DFT results

Crystal & Symmetry & Functional & Result & measured \\
\hline
β-iron disilicide & - & optB86b-vdW & unit-cell edge length a 9.857 Å; b-axis length 7.747 Å; unit-cell edge length c 7.796 Å & a = 9.863, b = 7.791, c = 7.833 Å (diffraction, on the paper's own axes) \\
rubidium tetrachlorocuprate (Rb$_{2}$CuCl$_{4}$) & Cmce, No. 64 & vdW-DF2 & unit-cell edge length a 16.017 Å; b-axis length 7.294 Å; unit-cell edge length c 7.292 Å & a = 15.54 Å (295 K, neutron powder diffraction, on the paper's own axes) \\
manganese germanium diphosphide (MnGeP$_{2}$) & I$\bar{4}$2d, No. 122 & vdW-DF2 & unit-cell edge length a 5.672 Å; unit-cell edge length c 10.982 Å & - \\
mercuric sulfate (HgSO$_{4}$) & Pmn2$_{1}$, No. 31 & GGA-PBE & unit-cell edge length a 6.541 Å; b-axis length 5.052 Å; unit-cell edge length c 5.078 Å & a = 6.581, b = 4.785, c = 4.821 Å (diffraction, on the paper's own axes) \\